Calculated properties

1. B₂Al₄N₅As (space group P3m1, No. 156): DFT-HSE06 calculated band-gap energy 0.0 eV
2. MnBGe (space group P2₁/m, No. 11): HISS volume per atom 10 Å³/atom
3. HfS₂ (space group P4₂/nmc, No. 137): DFT-PBEsol calculated band-gap energy 0.5 eV [measured: HfS2 (P-3m1): band gap = 2.06 eV (an indirect gap, at 20 K, by optical transmittance and thermoreflectance, on a single crystal)]
4. U₂NiZnSn₂ (space group P6̄m2, No. 187), (0001) biaxial strain, ε = +3%: WC density of electronic states g(E) within roughly 0.2 eV on either side of the Fermi level 1.301 states/eV per atom, electron spin polarization in an energy window around EF 28.28 %, maximum site-projected spin moment 2.085 μB
5. BaSn₇P₁₀ (space group P1, No. 1): PET-MAD-S 1.6+D3(BJ) (machine-learned potential) formation energy -0.2 eV atom⁻¹
6. ZnAl₄As₄S (space group R3m, No. 160): WC (remark: doubtful: it includes the strain energy of another functional's geometry) formation energy -0.5 eV atom⁻¹
7. C₆H₉N₃S₂ (space group P2₁, No. 4), pressurized to 0.5 GPa: rVV10 volume per atom 11 Å³/atom
8. Sn₂MnSe₃S₃ (space group Cm, No. 8), under biaxial strain of +1.5% in the (001) plane, other dimensions fixed: rVV10 maximum site-projected spin moment 3.014 μB, E_strain 3.070 meV per atom, mean in-plane normal stress in the tension-positive convention 1.328 GPa